compound; symmetry; theory; result; experiment
alpha-Zr; -; SCAN; bulk modulus 95 GPa; bulk modulus 95.3 GPa (polycrystal, ultrasonic interferometry)
CsCl-type LaAg; Pm-3m; vdW-DF-cx; volume 27 Å³ per atom; volume 26.58 Å³/atom (diffraction)
CaWO4; I41/a; DFT-LDA; "lattice constant a 5.152 Å; lattice constant c 11.016 Å"; a = 5.25, c = 11.39 Å (scheelite)
huntite-type GdFe3(BO3)4; -; r²SCAN, Reuss's bound, as under hydrostatic pressure; bulk modulus 173 GPa; -